First-principles data

DFT (PBEsol) gives Ti2Nb3N5 [#12] a θ_D from elastic constants of 732.9 K.

r²SCAN+rVV10 predicts that Zr_Sc (site 2 of 2) in LaYSc6 [#187] (5.56% Zr) has an average DOS within approximately ±0.4 eV of the Fermi level of 1.552 states/eV per atom.

r2SCAN meta-GGA predicts that Fe3Te4 [#148] has a length of lattice vector a of 10.04 Å and a unit-cell parameter c of 11.24 Å.

HSE06 hybrid DFT gives Cl_F in a sheet of ZrP2O6F2 (1 in 6) a length of lattice vector a of 5.445 Å, a vertical height h between the lowest and highest atoms of 6.744 Å, an avg. dopant–NN distance of 1.992 Å and a change in the in-plane area per atom of -0.027 %.

r²SCAN+rVV10 predicts that a sheet of Ge2Te3 [P-31m] (2 layers) has a work function Φ of 5.1 eV.

rev-vdW-DF2 gives Ag_Ir in Hf2Ir [#140] (25% Ag) an average DOS within approximately ±0.4 eV of the Fermi level of 1.096 states/eV per atom.

DFT (PBEsol) predicts that a (11-20)-oriented MgLa2MnO6 surface [#148] (5.5 Å film) has a surface energy of 1.2 J/m2.

DFT-LDA gives a (1 1 0)-oriented face-centered cubic zirconium surface (4.7 Å film) (remark: doubtful: it includes the strain energy of another functional's geometry) a surface energy of 1.9 J/m2. Measurements on Zr (α (hcp), P63/mmc) find a mean surface energy of 1.9 J/m².

DFT-LDA predicts that CsUAuTe3 [Cmcm] has a magnetic moment of 0.3 μB/atom.

HSE06 hybrid DFT predicts that neutral Au_i in CaPd3Au [#74] (30-atom cell, from the pure elements) (remark: doubtful: it includes the strain energy of another functional's geometry) has a defect formation energy of 0.2 eV.

HSE12 gives an isolated sheet of ScHfTe4 [#10] (2 layers) an average DOS within approximately ±0.2 eV of the Fermi level of 0.323 states/eV per atom.

HSE06 hybrid DFT predicts that neutral v_Ga (site 2 of 6) in InGa6AsSb6 [#8] (42-atom cell) has a computed largest energy gap near the Fermi level of 0.561 eV and a computed gap between the highest occupied and lowest unoccupied levels of 0.000 eV.

HSE06 hybrid DFT gives rubidium difluoroiodate [#29] a length of lattice vector a of 8.705 Å, a b lattice parameter of 6.208 Å, a unit-cell parameter c of 8.790 Å, a ρ of 3.948 g/cm³, a mean nearest-neighbour distance of 2.033 Å and a minimum nearest-neighbour distance of 1.771 Å. Experimentally, it has a = 8.567 Å (on the paper's own axes).

DFT (PBEsol) predicts that Rh3InGaS2 [R-3m] has a volume of 17 A^3/atom.

DFT (PBEsol) predicts that a film with its surfaces parallel to the (110) planes of MgYAuCu (about 7 Å thick, with Ag for the outermost Au) has a computed band-gap energy of 0.0 eV.

r2SCAN meta-GGA predicts that a (1 1 0)-oriented PtCu surface [#26] (4.5 Å film) has a mean nearest-neighbour distance of 2.548 Å, a z_max − z_min of the slab's atomic positions of 2.293 Å and a minimum nearest-neighbour distance of 2.505 Å.

HSE06 hybrid DFT predicts that a (1 1 0)-oriented Ni4Cu5 surface [#139] (10.5 Å film) has a computed band-gap energy of 0.0 eV.

r²SCAN+rVV10 predicts that a (0 1 0)-oriented ScCoTiSi2 surface [#12] (3.9 Å film) has a surface energy of 2.4 J/m2.

r2SCAN meta-GGA predicts that a (1 0 1)-oriented Mg5Sc4 surface [#139] (8.4 Å film) has an average DOS within approximately ±0.2 eV of the Fermi level of 1.436 states/eV per atom.

PBEsol+DMFT gives YNi11Si [#12] a largest local d moment surviving at long times in the paramagnet of 0.240 Bohr magnetons and a maximum equal-time d-shell moment of 1.029 Bohr magnetons.

r²SCAN+SOC predicts that Pd substituting for Al (site 1 of 2) in D022 NbAl3 [I4/mmm] (1 in 27) has an average DOS within approximately ±0.4 eV of the Fermi level of 0.316 states/eV per atom.

DFT-LDA gives Sc2Zn2Si [#12] a volume of 16 A^3/atom.

vdW-DF3-opt2 predicts that Ag_Au (site 1 of 2) in Sr4Au3Bi [#139] (1 in 15) has a substitutional energy of 0.8 eV.

HSE06 hybrid DFT gives neutral C_i in HfTi2Ge2 [#127] (30-atom cell) an average DOS within approximately ±0.4 eV of the Fermi level of 0.448 states/eV per atom.